DFT results

[PBE+U] Cr2SiO5 in No. 36: lattice constant a = 14.20 Å, lattice constant b = 5.313 Å, lattice constant c = 5.241 Å
[SevenNet-0+D3(BJ) (machine-learned potential)] In4TeSeS2 in No. 160 (remark: without LO-TO splitting): highest zone-center phonon frequency = 257 cm⁻¹
[DFT-PBE] CaPbZr2O6 in No. 99 (remark: doubtful: it includes the strain energy of another functional's geometry): formation energy = -2.85 eV per atom
[GFN1-xTB (tight binding)] In4AsN3 in No. 215, uniaxial [111] strain of +1.5%: energy relative to the unstrained cell = 0.611 meV/atom, uniaxial stress, positive in tension = 0.695 GPa
[DFT-PBE] Ta2S5 in No. 59 (remark: doubtful: it relaxed to a cell whose proportions differ from the given one's by over 8%): volume = 30.1 Å³ per atom
[DFT (LDA)] ZrVN2 in No. 123, at the lattice parameters of ZrNbN2 (remark: doubtful): spin polarisation near the Fermi level = 24.15 %, largest spin moment on one atom = 0.499 μB
[DFT-PBE] delta-TaN (remark: doubtful): density of states within about 0.2 eV of the Fermi level = 0.383 states/eV per atom
[CHGNet 0.3.0 (machine-learned potential)] TaVMoSi6 in No. 3, P = 1.5 GPa: volume = 13.6 Å³ per atom
[DFT-r2SCAN] NbVMoO8 in Cm, +2% uniaxial strain along [001]: longest distance from V to its first shell of neighbours = 1.730 Å, mean transverse strain = -0.299 %
[MACE-MPA-0 (machine-learned potential)] PdPtGeSi in Pm: volume = 15.8 Å³ per atom
[DFT (LDA)] Hg5S3Se2 in R3m: bulk modulus = 61 GPa
[DFT-PBEsol] SnGe in F-43m, at 4 GPa: lattice constant a = 5.979 Å, density = 5.945 g/cm³, mean distance to the nearest neighbour = 2.589 Å, shortest distance from Ge to its first shell of neighbours = 2.589 Å, longest distance from Ge to its first shell of neighbours = 2.589 Å, change in volume = -6.233 %
[RPBE] CsCl-type LiAg in No. 221: Poisson's ratio (Hill average) = 0.339
[DFT-r2SCAN] SiGe in No. 25: bulk modulus = 84 GPa
[GW (G₀W₀@PBE)] Na2LaYO4 in C2/m: computed smallest direct gap = 5.733 eV
[HSE06@PBE] W2Mo2Se7Te in P3m1, +2% biaxial strain in the (0001) plane: computed band gap = 0.99 eV
[PBE0] ScTaO4 in No. 65, -1.2% isotropic strain within the (001) plane: computed smallest direct gap = 4.854 eV
[DFT-PBEsol] spinel MgV2O4 (remark: not the ground state): elastic constant C44 = 70.88 GPa, largest spin moment on one atom = 1.396 μB, Poisson's ratio (Hill average) = 0.369, longitudinal speed of sound in a polycrystal = 7.435 km/s, transverse speed of sound in a polycrystal = 3.386 km/s, elastic Debye temperature = 521.1 K [lab value: ordered moment 0.47 μB (for V, the component along c, at a low temperature, by neutron diffraction, on a single crystal)]
[DFT-PBE] Na2CuNbO4 in No. 187: density of states within about 0.2 eV of the Fermi level = 0.216 states/eV per atom
[DFT-PBE] Zr2VRu3Si3 in Amm2, +2% biaxial strain in the (001) plane, other dimensions held: density of states within about 0.2 eV of the Fermi level = 0.633 states/eV per atom, spin polarisation near the Fermi level = 24.41 %, largest spin moment on one atom = 1.061 μB
[MACE-MPA-0 (machine-learned potential)] NiAgAl2 in No. 160, +3% (0001) biaxial strain, out-of-plane dimension fixed: energy relative to the unstrained cell = 16.37 meV/atom, mean in-plane stress, positive in tension = 5.289 GPa
[PBE+D3(BJ)] CuAu-ordered Ga2PAs in No. 115: volume = 21.5 Å³ per atom
[DFT-r2SCAN] GeHf5N8 in I-4 (remark: doubtful: it includes the strain energy of another functional's geometry): formation energy = -1.39 eV per atom
[DFT-PBE] Zr4CN3 in No. 65, +2% strain along [001], no Poisson relaxation: density of states within about 0.2 eV of the Fermi level = 0.298 states/eV per atom, uniaxial stress, positive in tension = 8.404 GPa
[PET-OMat-S (machine-learned potential)] tetragonal BaTiO3 in No. 99, P = 5 GPa: lowest optical phonon at the zone centre (negative if imaginary) = -126.8 cm⁻¹
[GLLB-SC] GeS, sheet: hole mass (harmonic mean over directions) = 0.728 m_e
[DFT-r2SCAN] Ni2GeSi in No. 4: density of states within about 0.2 eV of the Fermi level = 0.358 states/eV per atom
[PBE+D3(BJ)] rock salt KBr, P = 2 GPa: hole mass (harmonic mean over directions) = 1.154 m_e
[DFT-r2SCAN] SiGe7 in No. 156: volume = 22.4 Å³ per atom
[GFN1-xTB (tight binding)] SnSi3C2Ge2 in No. 8, uniaxial [100] strain of -1%: density of states within about 0.2 eV of the Fermi level = 0.047 states/eV per atom
[DFT-PBE] PbSnSTe in C2/m, +0.5% uniaxial strain along [010]: longest distance from Sn to its first shell of neighbours = 3.224 Å, mean transverse strain = -0.165 %
[MACE-MPA-0 (machine-learned potential)] rutile-type IrO2, -0.75% isotropic strain within the (001) plane: volume = 11.0 Å³ per atom [lab value: unstrained IrO2 (P42/mnm): volume 10.68 Å³/atom (diffraction)]